NaCN2H (Pbcm): calculated and measured properties

Volume. In the lab it is 11.86 Å³/atom (diffraction). Calculations give 11.25 Å³/atom with r2SCAN+rVV10, 11.56 Å³/atom with r²SCAN and 12 Å³/atom with PBE0.